Simulation summary

## Fe3Ni3C2 (C2, #5)
DFT-PBE results
remark: doubtful: it includes the strain energy of another functional's geometry
ΔEf: 0.07 eV atom⁻¹

## TiMoN2 (P6_3/mmc, #194)
DFT (LDA) results
volume: 9.5 Å3/atom

## Ru2Cl5Br (Amm2, #38), (001) in-plane biaxial strain of -1.5%
PBE+D3(BJ) results
remark: doubtful
strain energy: 2.935 meV per atom

## Co3NiSi8 (Cmmm), -2% uniaxial strain along [010]
MACE-MPA-0 (machine-learned potential) results
volume: 13.0 Å3/atom

## NbWO4 (P2_1/c, #14)
PET-OMAD-S (machine-learned potential) results
volume: 10.3 Å3/atom

## Cu2CoCrO4 (C2/m, #12)
PBE+U results
largest on-site spin moment: 2.970 μB

## Cu6SeS5 (Cm, #8)
MACE-MPA-0 (machine-learned potential) results
ΔEf: -0.19 eV atom⁻¹

## TaNb2Ru9 (P4/mmm, #123)
DFT (LDA) results
density of electronic states g(E) within roughly 0.4 eV on either side of the Fermi level: 1.123 states/eV per atom

## RuSi (F-43m)
DFT-PBE results
ΔEf: 0.29 eV atom⁻¹
measured: RuSi (phase not stated): formation enthalpy -67 kJ/mol (298 K)

## PtCu2Al (R3m, #160)
DFT-r2SCAN results
ρ: 11.13 g/cm^3
avg. NN distance rNN: 2.495 Å
a-axis length: 4.163 Å
lattice parameter c: 20.82 Å
average Pt-site bond length (14 nearest neighbors): 2.743 Å

## WMo (R-3m)
WC results
density of electronic states g(E) within roughly 0.4 eV on either side of the Fermi level: 0.569 states/eV per atom

## CuCoPtNi (Pmmm, #47)
DFT-PBE results
density of states at the Fermi level: 1.281 states/eV per atom
mean magnitude of the group velocity on the Fermi surface: 2.636 10⁵ m/s
spin polarisation near the Fermi level: -61.29 %
largest on-site spin moment: 1.746 μB

## HfZrTi2O8 (C2/m, #12), ε_[001] = -0.75%, uniaxial
DFT-PBE results
maximum distance from Hf to its first-shell neighbors: 2.108 Å
mean strain normal to the load axis: 0.274 %

## CuHV2O6 (R3, #146)
PET-MAD-S 1.6 (machine-learned potential) results
remark: without LO-TO splitting
highest phonon wavenumber at q = 0 (without LO–TO splitting): 1253 cm⁻¹

## GePbCSn (P3m1, #156)
DFT-PBEsol results
density of electronic states g(E) within roughly 0.2 eV on either side of the Fermi level: 0.287 states/eV per atom

## NaLaSn2O6 (Fm-3m, #225), under an applied pressure of 10 GPa
HSE06@PBE results
calculated lowest direct band-gap energy E_dir: 4.208 eV

## InAl5 (C2/m)
DFT-PBEsol results
volume: 17.7 Å3/atom

## ScCu2InO4 (P-3m1, #164), (0001) in-plane biaxial strain of +3%
GLLB-SC results
calculated E_gap: 2.21 eV

## InP, ε_[001] = +0.8%, uniaxial
GW (G₀W₀@PBE) results
calculated lowest direct band-gap energy E_dir: 1.135 eV
measured: unstrained InP (cubic (-43m), F-43m): band gap 1.35 eV

## ZrCuGa2 (P4/nmm, #129), in the ZrCuSi2 lattice
DFT-PBE results
calculated E_gap: 0.00 eV

## CdVO3 (Pm-3m), at 12 GPa
DFT-PBE results
volume: 10.5 Å3/atom
measured: CdVO3 (Pnma) at ambient pressure: volume 13.39 Å³/atom (diffraction)

## HfZr3S8 (I-42m), at 1.5 GPa
revPBE results
average electron effective mass: 0.25 m0

## BiSbSe3 (Cc, #9), (100) in-plane biaxial strain of +1%
DFT-PBE results
harmonic mean of the directional hole effective masses: 0.716 m0
strain energy: 0.648 meV per atom
half-trace of the in-plane stress tensor (compression negative): 0.352 GPa

## Sn2GaNbO6 (P4/mmm)
mBJ results
calculated E_gap: 1.28 eV

## Ba2BiTaO6 (P4/mmm, #123)
DFT (LDA) results
remark: doubtful: it includes the strain energy of another functional's geometry
ΔEf: -2.77 eV atom⁻¹

## half-Heusler MgCuSn
DFT-r2SCAN results
density of electronic states g(E) within roughly 0.2 eV on either side of the Fermi level: 0.332 states/eV per atom
mean magnitude of the group velocity on the Fermi surface: 10.21 10⁵ m/s

## MoGeSi (I4mm, #107), (001) in-plane biaxial strain of +2%
DFT-r2SCAN results
remark: doubtful
density of electronic states g(E) within roughly 0.2 eV on either side of the Fermi level: 0.080 states/eV per atom

## Cu2CdSnO4 (P-3m1, #164), (11-20) in-plane biaxial strain of +1.6%
MACE-MPA-0 (machine-learned potential) results
volume: 15.2 Å3/atom

## KLiO8I2 (R-3m), at 7.5 GPa
GLLB-SC results
calculated E_gap: 4.15 eV

## CuS (P6_3mc, #186)
AM05 results
volume: 17.1 Å3/atom
measured: CuS (P63/mmc): volume 16.96 Å³/atom (295 K, diffraction)

## Ge3Si3N8 (P-6, #174)
DFT-PBE results
volume: 11.6 Å3/atom

## In2Ga3PAs4 (R3m)
r2SCANh results
calculated E_gap: 0.90 eV